First-principles data

compound & symmetry & theory & theoretical VBM–CBM gap [eV] & lab value \\
\hline
ordered In$_{0.4}$Al$_{0.6}$As & R3m, #160 & DFT-HSE06 & 1.52 & - \\
Pd5InGe & P4/mmm & vdW-DF3-opt2 & 0.00 & - \\
ordered Ga$_{0.75}$Al$_{0.25}$N & I$\bar{4}$2m, #121 & DFT-r2SCAN & 2.78 & Ga0.75Al0.25N (alloy, P63mc): band gap = 3.95 eV (film, 106 nm, 300 K, spectroscopic ellipsometry) \\
ordered Rb$_{0.5}$K$_{0.5}$ZnP & P$\bar{3}$m1, #164 & TASK & 2.09 & - \\